Simulation summary

## trigonal Si1 Sn1 (space group P3m1), (10-10) in-plane biaxial strain of +2.4%
SevenNet-0 (machine-learned potential) results
volume: 27.6 Å³ per atom

## cubic Ba2 Mn1 O6 Te1 (space group Fm-3m)
vdW-DF2 results
remark: not the ground state
volume: 15.0 Å³ per atom
measured: volume = 13.82 Å³/atom (2 K, diffraction)

## Ge3Si7 (space group R3m), +0.75% biaxial strain in the (0001) plane
r2SCAN results
volume: 21.1 Å³ per atom

## cubic Au1 Hf1 Mg1 Zn1 (space group F-43m)
PBEsol+SOC results
volume: 17.4 Å³ per atom